r²SCAN+rVV10 gives tetragonal Tl₄PbSe₃ (#140) a bulk modulus B_0 of 39 GPa. r²SCAN+rVV10 predicts that KBi2CuS4 (Cmc21) has a bulk modulus B_0 of 39 GPa. r²SCAN+rVV10 gives triclinic Ag₁₆In₁₅NbTe₂₄Se₈ (#1) a bulk modulus B_0 of 47 GPa. DFT-r2SCAN gives cubic V₃Zn (#223) a bulk modulus B_0 of 133 GPa. DFT-r2SCAN predicts that triclinic Be₁₅VO₁₆ (#1) has a bulk modulus B_0 of 213 GPa. r²SCAN+rVV10 gives monoclinic Nb₃Se₄S₂ (#12) a bulk modulus B_0 of 42 GPa. DFT-r2SCAN predicts that Nb2MoRu (Fm-3m) has a bulk modulus B_0 of 241 GPa. DFT-r2SCAN gives Hf2Zr8MnBi5 (I422) a bulk modulus B_0 of 106 GPa. r²SCAN+rVV10 predicts that orthorhombic CO (#62) has a bulk modulus B_0 of 4 GPa. Experimentally, CO (P63/mmc) has a bulk modulus of 1.338 GPa (single crystal, 67.6 K, adiabatic). DFT-r2SCAN gives orthorhombic ScZr₂Sn (#63) a bulk modulus B_0 of 82 GPa. DFT-r2SCAN gives tetragonal Na₄RuO₄ (#87) a bulk modulus B_0 of 54 GPa. DFT-r2SCAN gives monoclinic Ba₂SrMoO₆ (#14) a bulk modulus B_0 of 111 GPa.